{"compound": "Li2Y2Ge2Mo9O24", "space_group": "R3m", "method": "HSE06", "computed lowest direct bandgap [eV]": 1.81}
{"compound": "cesium tin selenide (Cs2Sn2Se3)", "space_group": "P213", "method": "r2SCAN", "computed lowest direct bandgap [eV]": 2.26, "computed band gap in the presence of spin-orbit coupling [eV]": 2.13}
{"compound": "In2Ge3N4", "space_group": "P-3m1", "method": "r2SCAN", "computed lowest direct bandgap [eV]": 0.45}
{"compound": "titanium iridium oxide (TiIrO4)", "space_group": "Pc", "method": "r2SCAN", "computed lowest direct bandgap [eV]": 0.25}
{"compound": "manganese tin vanadium oxide (MnSnVO6)", "space_group": "P2/c", "method": "HSE06+D3", "computed lowest direct bandgap [eV]": 1.72, "crystal density [g/cm3]": 5.68}
{"compound": "YZrO2N", "space_group": "Pna21", "method": "HSE06", "computed lowest direct bandgap [eV]": 4.31, "computed band gap in the presence of spin-orbit coupling [eV]": 4.23}
{"compound": "NaScGaZr2N5", "space_group": "R3m", "method": "HSE06", "computed lowest direct bandgap [eV]": 2.13, "computed band gap in the presence of spin-orbit coupling [eV]": 1.28}
{"compound": "Ca5GeP2", "space_group": "C2", "method": "r2SCAN", "computed lowest direct bandgap [eV]": 0.38}
{"compound": "As2Te3", "space_group": "R3c", "method": "r2SCAN+rVV10", "computed lowest direct bandgap [eV]": 1.35, "expt.": "As2Te3 (C2/m): band gap 1.0 eV (298 K)"}
{"compound": "Li2HfTeO6", "space_group": "Pnn2", "method": "HSE06", "computed lowest direct bandgap [eV]": 5.30, "computed band gap in the presence of spin-orbit coupling [eV]": 5.28, "expt.": "Li2HfTeO6 (R3): band gap 3.98 eV (powder)"}
{"compound": "barium manganese fluoride (BaMn4F11)", "space_group": "P21", "method": "HSE06", "computed lowest direct bandgap [eV]": 1.52}
{"compound": "Y3BO3N2", "space_group": "Pmmm", "method": "HSE06", "computed lowest direct bandgap [eV]": 4.11}
{"compound": "PdAs2O6", "space_group": "P-31m", "method": "HSE06", "computed lowest direct bandgap [eV]": 3.53}
{"compound": "vanadium oxide (V2O5)", "space_group": "P4/n", "method": "HSE06", "computed lowest direct bandgap [eV]": 2.42, "expt.": "V2O5 (Pmmn): smallest direct gap 2.3 eV (powder, diffuse reflectance)"}
{"compound": "Cu2FeAlRh2O7", "space_group": "R3m", "method": "r2SCAN+U+rVV10", "computed lowest direct bandgap [eV]": 0.84}
{"compound": "Pb2Tc3O8", "space_group": "P2/m", "method": "HSE06", "computed lowest direct bandgap [eV]": 2.17, "crystal density [g/cm3]": 8.69, "decomposition energy (negative if stable) [meV atom⁻¹]": 82}
{"compound": "Al6N4Te3", "space_group": "Cm", "system": "non-spin-polarized", "method": "r2SCAN+rVV10", "computed lowest direct bandgap [eV]": 1.69}
{"compound": "BiRuO3F", "space_group": "Cc", "method": "HSE06", "computed lowest direct bandgap [eV]": 1.47}
{"compound": "AgSbO3", "space_group": "C2/m", "method": "r2SCANh", "computed lowest direct bandgap [eV]": 1.56, "crystal density [g/cm3]": 6.57, "decomposition energy (negative if stable) [meV atom⁻¹]": 18, "expt.": "AgSbO3 (Fd-3m): band gap 2.3 eV (powder, spectroscopic ellipsometry)"}
{"compound": "aluminum hafnium vanadium oxide (AlHfVO6)", "space_group": "C2", "method": "r2SCAN", "computed lowest direct bandgap [eV]": 3.00}
{"compound": "Cs2KScF6", "space_group": "Fm-3m", "method": "HSE06", "computed lowest direct bandgap [eV]": 9.17}
{"compound": "Sr2TiGeO6", "space_group": "Fm-3m", "method": "HSE06", "computed lowest direct bandgap [eV]": 4.41, "computed band gap in the presence of spin-orbit coupling [eV]": 4.39}
{"compound": "BeInAl2SiN5", "space_group": "P21", "method": "HSE06", "computed lowest direct bandgap [eV]": 4.64, "crystal density [g/cm3]": 4.44, "decomposition energy (negative if stable) [meV atom⁻¹]": 78}
{"compound": "KLaReTcO6", "space_group": "C2/m", "method": "HSE06", "computed lowest direct bandgap [eV]": 2.09, "crystal density [g/cm3]": 7.48, "decomposition energy (negative if stable) [meV atom⁻¹]": 47}
{"compound": "Na7BiSn2O10", "space_group": "C2", "method": "HSE06", "computed lowest direct bandgap [eV]": 2.17, "computed band gap in the presence of spin-orbit coupling [eV]": 2.10}
{"compound": "francium copper gallium telluride (Fr4CuGaTe4)", "space_group": "I222", "method": "HSE06", "computed lowest direct bandgap [eV]": 2.19}
{"compound": "sodium scandium telluride (NaScTe2)", "space_group": "R-3m", "method": "HSE06", "computed lowest direct bandgap [eV]": 2.16, "computed band gap in the presence of spin-orbit coupling [eV]": 1.13, "expt.": "band gap 1.2 eV (powder, optical absorption)"}
{"compound": "manganese molybdenum oxide (Mn3MoO6)", "space_group": "R-3", "method": "HSE06", "computed lowest direct bandgap [eV]": 1.64}
{"compound": "lutetium copper oxide (Lu3CuO5)", "space_group": "P31m", "method": "r2SCAN", "computed lowest direct bandgap [eV]": 2.47}
{"compound": "cesium scandium vanadium sulfide (Cs7Sc4VS12)", "space_group": "P3m1", "method": "HSE06", "computed lowest direct bandgap [eV]": 2.50, "crystal density [g/cm3]": 3.64, "decomposition energy (negative if stable) [meV atom⁻¹]": 84}
{"compound": "BaSrLaMnSiHF4", "space_group": "R3m", "method": "HSE06", "computed lowest direct bandgap [eV]": 1.19}
{"compound": "chromium hafnium titanium oxide (CrHfTiO7)", "space_group": "P-1", "method": "r2SCAN+rVV10", "computed lowest direct bandgap [eV]": 2.66}